crystal	symmetry	case	experiment	theory	result
MnFe3Pt2Ni2	Pmmm	Pd_Pt, 1 in every 8 substituted	-	GGA-PBEsol	lattice parameter a 3.556 Å; lattice parameter b 3.714 Å; c-axis length 7.480 Å; avg. dopant–NN distance (12 neighbors) 2.596 Å; volume change per atom -0.100 %
BaHfSbBi	R3m	-	-	GGA-PBE	lattice parameter a 4.412 Å; c-axis length 23.88 Å
Nb4FeSe8	C2/m	-	-	PBE+D3(BJ)	lattice parameter a 24.97 Å; lattice parameter b 3.430 Å; c-axis length 5.913 Å; density ρ 7.141 g/cm^3; average nearest-neighbor distance 2.496 Å; conventional unit cell angle β 103.4 °
BaHfAl4	F-43m	Ta_Hf, 1 in every 4 substituted	-	GGA-PBE	lattice parameter a 7.956 Å; avg. dopant–NN distance (16 neighbors) 3.313 Å; volume change per atom -1.127 %
SrIn2As2	P63/mmc	P substituting for As, 1 in 12	-	r²SCAN	lattice parameter a 4.240 Å; c-axis length 18.21 Å; avg. dopant–NN distance (3 neighbors) 2.653 Å; volume change per atom -0.753 %
CaGa2	P63/mmc	-	a = 4.471, c = 7.392 Å (Guinier powder XRD)	GGA-PBE	lattice parameter a 4.519 Å; c-axis length 7.382 Å
SnSiO4	Cmmm	F substituting for O (next to 2 Si), under +1% of biaxial strain in the (001) plane ({001} on the underlying tetragonal axes), 12.5% F	-	GGA-PBEsol	lattice parameter a 6.338 Å; lattice parameter b 6.502 Å; c-axis length 3.079 Å; avg. dopant–NN distance (2 neighbors) 1.980 Å; volume change per atom 4.788 %
ε-Ag3Sn	Pmmn	-	a = 2.99, c = 4.81 Å (on the paper's own axes), density 9.93 g/cm³ (Cu3Ti type (oP8))	GGA-PBE	lattice parameter a 4.900 Å; lattice parameter b 6.062 Å; c-axis length 5.238 Å; density ρ 9.440 g/cm^3; average nearest-neighbor distance 2.982 Å; closest atom–atom distance 2.973 Å
HfO2	P42/nmc	-	HfO2 (phase not stated): density 10.2 g/cm³	GGA-PBE	lattice parameter a 3.603 Å; c-axis length 5.241 Å; density ρ 10.28 g/cm^3; average nearest-neighbor distance 2.074 Å; closest atom–atom distance 2.074 Å
RbThCuS3	Cmcm	-	a = 4.089, b = 14.451, c = 10.532 Å (single crystal, single-crystal X-ray diffraction, on the paper's own axes)	r²SCAN	lattice parameter a 4.102 Å; lattice parameter b 14.57 Å; c-axis length 10.60 Å
Hf2CN	C2	S_C (site 3 of 3), 1 in every 9 substituted	-	GGA-PBE	lattice parameter a 5.663 Å; lattice parameter b 9.823 Å; c-axis length 5.661 Å; avg. dopant–NN distance (6 neighbors) 2.472 Å; volume change per atom 2.156 %
Cd6S5Se	P3m1	-	-	r²SCAN	lattice parameter a 4.192 Å; c-axis length 20.46 Å
PdCu5	C2/m	-	-	GGA-PBE	lattice parameter a 13.31 Å; lattice parameter b 2.672 Å; c-axis length 4.457 Å; density ρ 9.349 g/cm^3; average nearest-neighbor distance 2.554 Å; conventional unit cell angle β 108.2 °
FeSi-type ruthenium monosilicide	-	-	a = 4.707 Å (B20)	GGA-PBE	lattice parameter a 4.736 Å
CoNiSi4	Pmmn	Cu_Co, 1 in every 4 substituted	-	GGA-PBEsol	lattice parameter a 3.794 Å; lattice parameter b 5.370 Å; c-axis length 7.585 Å; avg. dopant–NN distance (8 neighbors) 2.372 Å; volume change per atom 1.812 %
bismuth sulfide	-	2D slab	-	GGA-PBE	lattice parameter a 4.048 Å; lattice parameter b 7.013 Å; average nearest-neighbor distance 2.795 Å; height difference Δz between the highest and lowest atoms 6.640 Å; mean interatomic distance between sulfur and its 3 nearest neighbouring atoms 2.830 Å